Computed values

rhombohedral Hg₅S₃Se₂ (R3m, No. 160) by PBE -> mean atomic volume 28.5 Å3/atom
4H-silicon (P6₃/mmc, No. 194) by GFN1-xTB (tight binding) -> mean atomic volume 22.0 Å3/atom; vs experimental value: Si (Fd-3m): volume 20.02 Å³/atom (298 K, diffraction)
Mo2S3Te, sheet, +3% biaxial strain in its plane by r2SCAN -> mh* (harmonic average over directions) 1.885 m_0, energy relative to the unstrained structure 24.50 meV/atom, mean in-plane stress (σxx + σyy)/2 (negative in compression) 4.154 N/m
NbWCN (P3m1) by PBE -> unit-cell edge length a 2.942 Å, c 5.763 Å, crystal density 11.64 g/cm³, average nearest-neighbor distance 2.203 Å, shortest Nb nearest-neighbour distance 2.269 Å, d_max from Nb to its first coordination shell 2.273 Å
cubic PbTiO₃ (lead titanate) (Pm3̄m, No. 221), pressurized to 20 GPa by r2SCAN -> calculated Eg (direct) 1.777 eV
cubic Pb₂SSe (Fd3̄m, No. 227) by LDA -> mh* (harmonic average over directions) 0.124 m_0
trigonal Ga₆P₂AsSb₃ (P3m1, No. 156), under +4.5% shear between [0001] and [112̄0] by PET-MAD-S 1.6 (machine-learned potential) -> energy relative to the unstrained structure 5.181 meV/atom, τ 1.485 GPa
tetragonal GeSi₃ (P4̄m2, No. 115), -3% (001) biaxial strain by PET-OMat-S (machine-learned potential) -> mean atomic volume 20.3 Å3/atom